Q: What does r²SCAN+rVV10 give for Li4CdP2 (space group P3m1)?
A: The cell volume per atom is 17 Å3/atom.

Task: estimate the r2SCAN meta-GGA result for Sc4CS3 (space group Cmmm).
Answer: net magnetic moment μ 0.0 μB/atom

Task: estimate the r2SCAN meta-GGA result for hexagonal NbRbS<sub>2</sub> (space group No. 194).
Answer: Fröhlich energy-loss rate per hot electron 0.390 eV/ps, inverse polar-phonon emission rate of hot electrons 29.7 fs, hot-electron effective mass 0.600 m0, power loss per hot hole to polar phonons 0.185 eV/ps, mean time between polar-phonon emission events for a hot hole 53.3 fs and hot-hole effective mass 0.538 m0

Q: What does r²SCAN+rVV10 give for orthorhombic ScTeCl (space group No. 66)?
A: The density is 3.84 g/cm^3, the E<sub>hull</sub> (compound itself excluded from the hull) is 46 meV/atom and the cohesive energy per atom is 4.55 eV per atom.

Q: What does r2SCAN meta-GGA give for cubic ReNbTi<sub>2</sub> (space group No. 216)?
A: The net magnetic moment μ is 0.6 μB/atom.

Task: estimate the r2SCAN meta-GGA result for rhombohedral CuCaH (space group No. 166).
Answer: net magnetic moment μ 0.0 μB/atom

Q: What does r²SCAN+rVV10 give for monoclinic Y<sub>2</sub>O<sub>4</sub> (space group No. 14)?
A: The net magnetic moment μ is 0.0 μB/atom.

Task: estimate the r2SCAN meta-GGA result for tetragonal CrTiH<sub>3</sub> (space group No. 129).
Answer: net magnetic moment μ 0.0 μB/atom

Task: estimate the r²SCAN+rVV10 result for monoclinic Hg<sub>5</sub>Ca<sub>7</sub>O<sub>6</sub>Br<sub>12</sub> (space group No. 6).
Answer: cell volume per atom 25 Å3/atom

Q: What does r²SCAN+rVV10 give for trigonal titanium dioxide (TiO<sub>2</sub>) (space group No. 162)?
A: The net magnetic moment μ is 0.0 μB/atom.

Q: What does HSE06 hybrid DFT give for cubic Sn<sub>2</sub>ClF<sub>3</sub> (space group No. 198)?
A: The calculated energy gap is 4.5 eV.

Q: What does RPBE give for the (100) surface of SrCa3Pt (space group Pm-3m)?
A: The H adsorption energy (RPBE) is -0.31 eV.

Task: estimate the GGA-PBEsol result for tetragonal AlTlK<sub>2</sub>Te<sub>4</sub> (space group No. 121).
Answer: heat of formation -0.6 eV per atom

Task: estimate the r2SCAN meta-GGA result for monoclinic LiBrF<sub>2</sub> (space group No. 5).
Answer: heat of formation -1.8 eV per atom

Task: estimate the r2SCAN meta-GGA result for rhombohedral InSbSe<sub>3</sub> (space group No. 160).
Answer: static dielectric constant κ 66

Task: estimate the HSE06 hybrid DFT result for Sb2O3 (space group Cmc21).
Answer: calculated smallest direct band-gap energy E<sub>g</sub>,dir 3.85 eV and bandgap calculated with spin–orbit coupling (SOC) 3.84 eV
When Sb2O3 (Fd-3m) is measured, the optical gap is 4.0 eV (roughly, for indirect transitions, at an unstated temperature, by optical measurements). When Sb2O3 (orthorhombic, Pccn) is measured, the optical gap is 3.3 eV.

Task: estimate the r2SCAN meta-GGA result for rhombohedral AlTi<sub>2</sub>B<sub>2</sub> (space group No. 166).
Answer: cell volume per atom 12 Å3/atom

Task: estimate the the learned potential PET-MAD, at its own relaxed structure and not DFT's result for Rh3InN (space group Pm-3m).
Answer: volume V after geometry optimisation with a machine-learned force field 13.56 Å3/atom, ML-potential energy of formation for structures optimised with the same potential -0.179 eV per atom and MLIP energy above competing phases (MLIP-relaxed structures) 33 meV/atom

Q: What does optB86b-vdW give for PSBr (space group Ama2)?
A: The net magnetic moment μ is 0.0 μB/atom.

Task: estimate the r2SCAN meta-GGA result for TlAsS4 (space group Pnc2).
Answer: average electron effective mass 0.33 m0

Task: estimate the r²SCAN, from the optical spectrum result for tetragonal AlPdMg (space group No. 129).
Answer: conduction-electron plasma energy 6.36 eV

Task: estimate the r²SCAN+rVV10 result for monoclinic tritin tetroxide (Sn<sub>3</sub>O<sub>4</sub>) (space group No. 12).
Answer: net magnetic moment μ 0.0 μB/atom

Q: What does r2SCAN meta-GGA give for the sodium holmium chloride Na3HoCl6 (space group R-3) (no spin)?
A: The heat of formation is -2.3 eV per atom.

Q: What does Boltzmann equation in PET-MAD, on a structure that the potential relaxed and DFT didn't give for rhombohedral In<sub>3</sub>Bi<sub>3</sub>Na<sub>2</sub>O<sub>12</sub> (space group No. 146) (temperature: 300)?
A: The Tr(κ<sub>L</sub>)/3 at 300 K (BTE, ML interatomic potential) is 2.45 W/m·K, the κ<sub>L</sub> along the highest-κ<sub>L</sub> direction (BTE, MLIP, 300 K) is 2.69 W/m·K, the smallest eigenvalue of κ<sub>lat</sub> (ML potential, phonon BTE, T = 300 K) is 1.96 W/m·K, the anisotropy factor κ<sub>lat</sub>(max)/κ<sub>lat</sub>(min) at T = 300 K from the BTE with MLIP force constants is 1.37, the average lattice thermal conductivity without isotope scattering at 300 K from the Boltzmann transport equation with a machine-learned interatomic potential is 2.45 W/m·K and the MLIP-BTE average phonon linewidth normalized by frequency at 300 K is 4.9 %.

Task: estimate the phonons alone in r²SCAN, at 300 K result for ZrTi3As2 (space group I4mm).
Answer: electron λ<sub>mfp</sub> (300 K, r2SCAN) 5.5 nm

Q: What does r²SCAN+rVV10 give for trigonal Hg<sub>2</sub>GeSe (space group No. 164)?
A: The integrated solar absorptance A<sub>sol</sub> of an optically flat surface is 46 %, the −ε′/ε″ (633 nm) is 0.28 and the R(633 nm) is 57 %.

Q: What does r2SCAN meta-GGA give for TlSCN (space group Pbcm)?
A: The high-frequency dielectric constant ε<sub>∞</sub> is 4.43, the lowest optical phonon frequency at Γ is 24 cm-1 and the top of the phonon spectrum at Γ with the LO–TO correction applied is 2081 cm-1.

Task: estimate the linear response in PBEsol result for orthorhombic Pb<sub>7</sub>Li<sub>4</sub> (space group No. 71).
Answer: λ<sub>ep</sub> 0.74

Task: estimate the r2SCAN meta-GGA result for double perovskite Sr2AlTaO6 (space group Fm-3m).
Answer: static dielectric constant κ 23
In experiments on Sr2AlTaO6 (Fm-3m), the static permittivity is 12.

Task: estimate the r2SCAN meta-GGA result for ThRhH3 (space group Pm-3m).
Answer: net magnetic moment μ 0.0 μB/atom

Q: What does r2SCAN meta-GGA give for monoclinic NbTaBaO<sub>6</sub> (space group No. 7)?
A: The maximum electromechanical coupling coefficient k_t² is 15.2 %, the largest d<sub>33</sub> over all crystal orientations is 30.2 pC/N, the e<sub>33</sub>,max is 5.47 C m⁻², the maximum effective transverse piezoelectric coefficient e<sub>31</sub>,f is 2.86 C m⁻², the largest g<sub>33</sub> over all crystal orientations is 37.8 mV m/N and the highest thin-film figure of merit for energy harvesting (e31,f²/ε) is 15.1 GPa.

Task: estimate the r²SCAN with spin-orbit coupling result for rhombohedral As<sub>2</sub>TeSe<sub>2</sub> (space group No. 166) (temperature: 600, doping: 20).
Answer: electron m*<sub>cond</sub> at n = 10²⁰ cm⁻³ and 600 K 0.17 m0, (S²σ)_max for electron doping (CRTA, τ = 10 fs, T = 600 K) 67.1 μW/(cm K²), (S²σ)_max for electron doping along the highest-PF axis (CRTA, τ = 10 fs, T = 600 K) 85.1 μW/(cm K²), hole m*<sub>cond</sub> at p = 10²⁰ cm⁻³ and 600 K 0.22 m0, maximum p-type power factor at 600 K (τ = 10 fs) 47.0 μW/(cm K²) and maximum p-type power factor along the best axis at 600 K (τ = 10 fs) 53.4 μW/(cm K²)